According to PBE, an isolated sheet of Nb1 Te4 W1 (ε_biax = -1.5% in plane) has a density of states N(E) averaged over approximately E_F ± 0.2 eV of 0.659 states/eV per atom, an elastic strain energy of 4.798 meV per atom and an average in-plane stress σ_2D (+ tensile, − compressive) of -1.448 N/m.

According to r²SCAN, trigonal As1 Au1 Cl1 Tl1 in P3m1, trigonal (pressurized to 4 GPa) has a density of states N(E) averaged over approximately E_F ± 0.2 eV of 0.662 states/eV per atom.

According to SCAN, Mo2Co in Fm-3m has a density of states N(E) averaged over approximately E_F ± 0.2 eV of 1.193 states/eV per atom.

According to PBE, orthorhombic manganese phosphide in Pnma, orthorhombic (+3% uniaxial deformation along [010]) has a density of states N(E) averaged over approximately E_F ± 0.2 eV of 0.494 states/eV per atom, a spin polarisation near the Fermi level of -52.27 %, a maximum atom-resolved spin moment of 1.555 μ_B and a σ (uniaxial, tension positive) of 5.053 GPa. When unstrained MnP (Pnma) is measured, the ordered moment is 1.3 μB (for Mn).

At the LDA level, monoclinic Cl2 Sb2 Sc1 Ta1 in P2/m, monoclinic (pressurized to 4 GPa) shows a density of states N(E) averaged over approximately E_F ± 0.2 eV of 0.506 states/eV per atom.

According to WC, tetragonal Co1 Mn2 Ni1 in P4/mmm, tetragonal has a density of states N(E) averaged over approximately E_F ± 0.2 eV of 0.823 states/eV per atom, a mean Fermi speed of 2.467 10⁵ m/s, a spin polarisation near the Fermi level of 47.55 % and a maximum atom-resolved spin moment of 3.176 μ_B.

At the PBE level, orthorhombic O4 V1 W1 in Cmmm, orthorhombic (biaxially strained by +0.5% in the (010) plane) shows a density of states N(E) averaged over approximately E_F ± 0.2 eV of 0.443 states/eV per atom, a spin polarisation near the Fermi level of 63.35 %, a maximum atom-resolved spin moment of 1.699 μ_B, an elastic strain energy of 0.813 meV per atom and a mean in-plane stress σ_∥ (positive = tensile) of 2.719 GPa.

At the RPBE level, tetragonal Nb1 O4 Ti1 in P-4m2, tetragonal shows a density of states N(E) averaged over approximately E_F ± 0.2 eV of 0.683 states/eV per atom, a spin polarisation near the Fermi level of 90.16 % and a maximum atom-resolved spin moment of 0.495 μ_B.

At the BLYP level, trigonal Co1 Ge1 Ni1 in P3m1, trigonal shows a density of states N(E) averaged over approximately E_F ± 0.2 eV of 0.780 states/eV per atom, a spin polarisation near the Fermi level of -17.31 % and a maximum atom-resolved spin moment of 0.488 μ_B.

According to PBE, L12 Fe3Pd has a density of states N(E) averaged over approximately E_F ± 0.2 eV of 1.041 states/eV per atom, a spin polarisation near the Fermi level of -73.79 % and a maximum atom-resolved spin moment of 2.727 μ_B.

At the LDA level, Sn2CGe in R3m (-1% uniaxial strain along [1-100]) shows a density of states N(E) averaged over approximately E_F ± 0.2 eV of 0.172 states/eV per atom, a mean Fermi speed of 4.397 10⁵ m/s, an elastic strain energy of 0.578 meV per atom and a σ (uniaxial, tension positive) of -0.883 GPa.

At the LDA level, WRe in R-3m (at 16 GPa) shows a density of states N(E) averaged over approximately E_F ± 0.2 eV of 0.817 states/eV per atom and a relative enthalpy ΔH (vs. CsCl-type) of 167.2 meV per atom.

At the LDA level, tetragonal La2 O6 Sc1 Ti1 in P4/mmm, tetragonal shows a density of states N(E) averaged over approximately E_F ± 0.2 eV of 0.383 states/eV per atom.

At the PBEsol level, cubic Cu3 Ni1 in Pm-3m, cubic shows a density of states N(E) averaged over approximately E_F ± 0.2 eV of 0.551 states/eV per atom and a mean Fermi speed of 4.334 10⁵ m/s.

According to PBE, monoclinic Co1 In1 Nb2 S2 in Pm, monoclinic (biaxially strained by +3% in the (001) plane) has a density of states N(E) averaged over approximately E_F ± 0.2 eV of 0.510 states/eV per atom, an elastic strain energy of 10.87 meV per atom and a mean in-plane stress σ_∥ (positive = tensile) of 3.038 GPa.

According to PBE, CsCl-type rhodium aluminide (remark: doubtful: the average over energy may be far from the value at the Fermi level itself, and can even change the other way) has a density of states N(E) averaged over approximately E_F ± 0.2 eV of 0.297 states/eV per atom.